Simulation summary

Experimentally, PbI2 (P-3m1) has a band gap of 2.52 eV (bulk crystal). Calculations on 2H-PbI2 with LDA yield a calculated band gap Eg of 2.00 eV.
Calculations on NiCuAl2 [No. 160] with PBE yield a formation enthalpy of -0.12 eV atom⁻¹.
With SevenNet-l3i5 (machine-learned potential), we obtain for HfZr3Se8 [No. 215] a mean atomic volume of 24.3 Å³/atom.
Calculations on a two-dimensional structure of Hf2TiSnS8 with PBE yield an ionization potential of 6.26 eV.
With LDA, we obtain for Mg2Pb3S4Se [Imm2] a formation enthalpy of -0.90 eV atom⁻¹.
As measured, unstrained TlInS2 (layered, C2/c) has a smallest direct gap of 2.58 eV (10 K, absorption and reflection spectroscopy). Calculations on TlInS2-II [No. 166] (applied [0001]–[11-20] shear of +6.75%) with r2SCAN yield a calculated minimum direct band gap of 1.552 eV.
Calculations on Cd2STe [P3m1] (-1% uniaxial strain along [11-20]) with Stillinger-Weber (force field) yield a mean atomic volume of 29.0 Å³/atom.
Calculations on ScInAl2O6 [R3] with MACE-MPA-0+D3(BJ) (machine-learned potential) (remark: without LO-TO splitting) yield an ω_max(Γ) of 693 cm-1.